Q: What does PBE+D3(BJ) give for MoSeTe (P-3m1)?
A: The volume is 21.9 Å³/atom.

Measurements on unstrained HfO2 (P21/c) find a volume of 11.53 Å³/atom (diffraction).
Q: What does GGA-PBEsol give for m-HfO2 (+1% biaxial strain in the (010) plane)?
A: The volume is 11.5 Å³/atom.

Q: What does GGA-PBEsol give for Cd2BVO6 (R3)?
A: The volume is 11.2 Å³/atom.

Q: What does GGA-PBE give for WPdSi (Pnma)?
A: The volume is 14.8 Å³/atom.

Q: What does PBE+U give for Li3FeP2O8 (P2_1/m)?
A: The volume is 10.2 Å³/atom.

Q: What does r2SCAN meta-GGA give for RuNiSi (F-43m)?
A: The volume is 13.6 Å³/atom.

Task: estimate the GGA-PBEsol result for CaZrPd2Pb (Cmmm).
Answer: volume 20.6 Å³/atom

Task: estimate the rev-vdW-DF2 result for TiReS4 (P-6m2).
Answer: volume 18.3 Å³/atom